Q: What does AM05 give for L12 Ag₃Mg?
A: The volume is 17.3 Å³/atom.
When it is measured, the volume is 17.34 Å³/atom (diffraction).

Q: What does SevenNet-l3i5 (machine-learned potential) give for LiNbBr6 [R-3]?
A: The volume is 30.5 Å³/atom.

Task: estimate the PBE result for AuPtCs₂H₆ [Fm3̄m].
Answer: volume 17.0 Å³/atom

Task: estimate the PET-OMat-S (machine-learned potential) result for SnSrS₃ [R3m] (at 2 gigapascals).
Answer: volume 23.6 Å³/atom

Q: What does PET-MAD-S 1.6 (machine-learned potential) give for Mo₂Ti₄CN [P3̄m1]?
A: The volume is 13.3 Å³/atom.

Task: estimate the PBE result for Na4BrCl3 [Pm-3m] (+1.5% biaxial strain in the (001) plane).
Answer: volume 24.7 Å³/atom

Q: What does PBE give for InBAlN₃ [P3m1]?
A: The volume is 10.8 Å³/atom.

Task: estimate the r²SCAN result for RuCoGeSi [P4mm] (under biaxial strain of -3% in the (110) plane).
Answer: volume 12.3 Å³/atom

Q: What does LAK give for rock-salt ScN [Fm3̄m]?
A: The volume is 11.6 Å³/atom.
Measurements on ScN (Fm-3m) find a volume of 10.94 Å³/atom (diffraction).

Q: What does PBEsol give for AlSc₇N₈ [C2/m] (uniaxial strain ε = -1.2% along [100])?
A: The volume is 10.8 Å³/atom.

Task: estimate the PW91 result for cubic AlF₃ (R32 starting configuration).
Answer: volume 12.1 Å³/atom
Measurements on AlF3 (R-3c) find a volume of 10.92 Å³/atom (diffraction).

Task: estimate the PET-OMat-S (machine-learned potential) result for L12 FePd₃ (under biaxial strain of -1.2% in the (001) plane).
Answer: volume 14.5 Å³/atom

Q: What does PBE give for defect stannite Ga₂ZnSe₄?
A: The volume is 24.9 Å³/atom.

Q: What does Vashishta (force field) give for SiO₂ [P6₂22]?
A: The volume is 13.3 Å³/atom.
In the lab, SiO2 (P6222) shows a volume of 13.23 Å³/atom (diffraction).

Q: What does PBE+D3(BJ) give for SnGeSe4 [P-3m1] (-1% biaxial strain in the (0001) plane)?
A: The volume is 23.7 Å³/atom.

Task: estimate the PET-OMat-S (machine-learned potential) result for Ag3Cu2NiSn2 [Pmm2] (-0.5% biaxial strain in the (010) plane).
Answer: volume 16.7 Å³/atom

Task: estimate the PBEsol result for quartz-type BPO4 [P3121] (+2% biaxial strain in the (0001) plane).
Answer: volume 10.0 Å³/atom
As measured, unstrained BPO4 (P3121) has a volume of 9.48 Å³/atom (diffraction).

Task: estimate the LDA result for Ti₂SrBaO₆ [Fm3̄m].
Answer: volume 11.9 Å³/atom

Q: What does PBEsol give for TiVCN [R3m]?
A: The volume is 9.1 Å³/atom.

Task: estimate the MACE-MPA-0 (machine-learned potential) result for SnTiPb₂O₆ [R3m].
Answer: volume 13.5 Å³/atom

Task: estimate the PBE result for Tl₄ClBr₃ [Cmmm].
Answer: volume 32.2 Å³/atom

Task: estimate the PBEsol result for CdS [P63mc].
Answer: volume 24.7 Å³/atom
In the lab, CdS (F-43m) shows a volume of 24.81 Å³/atom (diffraction).

Q: What does PET-OMAD-S (machine-learned potential) give for Ru₂TaTi [Fm3̄m]?
A: The volume is 14.8 Å³/atom.

Task: estimate the rVV10 result for Mn2PdAu [Fm-3m] (remark: not the ground state).
Answer: volume 16.2 Å³/atom

Q: What does PET-OMat-S (machine-learned potential) give for Pd₂CoFe₂Mn [P2/m]?
A: The volume is 13.5 Å³/atom.

Q: What does PBE give for ZrHgNSb [P3m1]?
A: The volume is 27.0 Å³/atom.

Task: estimate the PET-OMAD-S (machine-learned potential) result for Al₃Ga₅N₃As₅ [P3m1].
Answer: volume 18.0 Å³/atom

Q: What does PET-MAD-S 1.6 (machine-learned potential) give for WCS [C2/m] (at 2.5 gigapascals)?
A: The volume is 11.6 Å³/atom.

Q: What does SevenNet-0+D3(BJ) (machine-learned potential) give for BaAl2TiO6 [R32]?
A: The volume is 10.8 Å³/atom.

Task: estimate the r²SCAN+D3(BJ) result for RuO4 [P-43n] (+1.2% biaxial strain in the (111) plane).
Answer: volume 14.8 Å³/atom

Task: estimate the PBEsol result for NbTiAlO₆ [P4₂nm].
Answer: volume 10.3 Å³/atom

Q: What does SCAN give for Mg₄CdO₅ [I4̄m2] (under biaxial strain of -0.8% in the (001) plane)?
A: The volume is 12.5 Å³/atom.